Calculated properties

## ordered WSe₁.₅S₀.₅ (space group Cm)
SevenNet-0+D3(BJ) (machine-learned potential) results
volume: 19.5 Å³/atom

## tetragonal AGS
SevenNet-l3i5 (machine-learned potential) results
volume: 22.2 Å³/atom
experiment: volume = 21.30 Å³/atom (diffraction)

## Bi₂Sb₂S₃Te₂Se (space group Cm)
DFT-LDA results
volume: 26.6 Å³/atom

## RuCoNi2Si8 (space group R-3m)
DFT (PBEsol) results
volume: 13.4 Å³/atom

## cubic strontium tin oxide (space group Pm3̄m)
rigid-ion Morse (force field) results
volume: 13.5 Å³/atom
experiment: SrSnO3 (Pnma): volume = 13.07 Å³/atom (diffraction)

## t-tellurium
DFT (PBE) results
volume: 35.0 Å³/atom
experiment: volume = 33.99 Å³/atom (diffraction)

## Hf₄CN (space group Cmmm)
SevenNet-0 (machine-learned potential) results
volume: 16.0 Å³/atom

## NaLaZn₄P₄ (space group P2/m)
DFT (PBEsol) results
volume: 19.1 Å³/atom

## Hf₄CN₃ (space group R3̄m)
DFT (PBEsol) results
volume: 11.6 Å³/atom

## ordered MoS₁.₅Se₀.₅ (space group Pm)
DFT-LDA results
volume: 17.5 Å³/atom

## CdZnSiO₄ (space group Imma)
r2SCAN meta-GGA results
volume: 10.8 Å³/atom

## TcO2 (space group P21/c)
SevenNet-l3i5 (machine-learned potential) results
volume: 10.9 Å³/atom

## B2 MgY (space group Pm3̄m)
SevenNet-0 (machine-learned potential) results
volume: 27.5 Å³/atom
experiment: volume = 27.65 Å³/atom (diffraction)

## 4H-germanium
DFT (PBE) results
volume: 23.9 Å³/atom
experiment: Ge (Fd-3m): volume = 22.64 Å³/atom (298 K, diffraction)

## ordered Cd₀.₅Zn₀.₅Se (space group P4̄m2)
Stillinger-Weber (force field) results
volume: 25.1 Å³/atom

## Zr₃SiO₈ (space group P2/m)
rigid-ion Morse (force field) results
volume: 11.7 Å³/atom

## Mo₂WO₉ (space group Cmmm)
DFT (PBEsol) results
volume: 14.9 Å³/atom

## AgAuHgSiTe4 (space group I-4)
DFT-LDA results
volume: 29.4 Å³/atom

## ScPO4 (space group I-4)
DFT (PBE) results
volume: 22.1 Å³/atom
experiment: ScPO4 (I41/amd): volume = 10.43 Å³/atom (diffraction)

## HfZrSi2O8 (space group I-4m2)
SevenNet-l3i5+D3(BJ) (machine-learned potential) results
volume: 11.0 Å³/atom

## InGaScAlO₆ (space group Cm)
revPBE results
volume: 12.5 Å³/atom

## SrPbHfTiO₆ (space group Pmmm)
DFT (PBEsol) results
volume: 12.8 Å³/atom

## Al₆SbP₂As₃ (space group P31m)
DFT (PBE) results
volume: 23.6 Å³/atom

## CuInS2 (space group P63/mmc)
DFT (PBE) results
volume: 23.6 Å³/atom
experiment: CuInS2 (I-42d): volume = 21.20 Å³/atom (diffraction)